Simulation summary

PET-OMAD-S+D3(BJ) (machine-learned potential) run on rhombohedral Bi3InTe6 [R3m] (remark: without LO-TO splitting) finished: highest zone-center phonon frequency = 150 cm⁻¹
MS-B86bl run on Cs2KCrF6 [Fm-3m] finished: volume = 19.9 Å³ per atom [experiment: volume = 18.25 Å³/atom (diffraction)]
r2SCAN+D3(BJ) run on monoclinic C13H10N4O5 [C2] (remark: doubtful) finished: hole mass (harmonic mean over directions) = 3.642 m_e
r2SCAN+SOC run on orthorhombic GeLaPtSi [Cmcm] (remark: doubtful: it includes the strain energy of another functional's geometry) finished: formation energy = -1.10 eV per atom
r2SCAN+D3(BJ) run on BiH3 [Ama2] (remark: doubtful: it relaxed to a cell whose proportions differ from the given one's by over 8%) finished: volume = 17.9 Å³ per atom
r2SCAN-L run on PNO [I212121] (remark: doubtful) finished: mean electron effective mass = 0.77 electron masses
DFT-r2SCAN run on rhombohedral Au3KLiNaP2 [R3m] finished: onset of strong absorption (10 per μm) = 1.159 eV, refractive index at 589 nm = 2.379, refractive index at 193 nm = 1.307, extinction coefficient at 193 nm = 1.388
HSE06+D3(BJ) run on trigonal SSe7Sn3Ta [P3m1] finished: calculated band gap = 0.00 eV
DFT-PBEsol run on In4C3 [R-3m], +4.5% uniaxial strain along [11-20] finished: density of states within about 0.2 eV of the Fermi level = 0.064 states/eV per atom, energy relative to the unstrained cell = 14.33 meV/atom, uniaxial stress, positive in tension = 5.981 GPa
r2SCAN+D3(BJ) run on triclinic C12H12Br4CuN2 [P-1] finished: longest distance from Cu to its first shell of neighbours = 2.451 Å
DFT-HSE06 run on rhombohedral Ba2Ni3Pt [R-3m] finished: elastic constant C33 = 130.2 GPa, elastic constant C44 = 24.60 GPa, Poisson's ratio (Hill average) = 0.356, longitudinal speed of sound in a polycrystal = 3.490 km/s, transverse speed of sound in a polycrystal = 1.649 km/s, elastic Debye temperature = 208.4 K
rVV10 run on monoclinic C7H7NO2Se4 [P2_1/c] finished: lowest optical phonon at the zone centre (negative if imaginary) = 10.03 cm⁻¹
DFT-PBEsol run on trigonal CrO6RuTl [P-31m] finished: net magnetic moment = 0.14 μB per atom
DFT-r2SCAN run on tetragonal Ga4Pd3Sr2Zn [P-4m2] finished: bulk modulus = 80 GPa
DFT-r2SCAN run on orthorhombic Nb3Ru [Cmcm] finished: longest distance from Nb to its first shell of neighbours = 2.800 Å
SevenNet-0+D3(BJ) (machine-learned potential) run on trigonal F2O6P2Si [P-3] finished: shear modulus (Hill average) = 29.52 GPa, Young's modulus (Hill average) = 63.33 GPa, elastic constant C11 = 132.0 GPa, elastic constant C12 = -4.14 GPa, elastic constant C13 = 9.21 GPa, elastic constant C33 = 15.88 GPa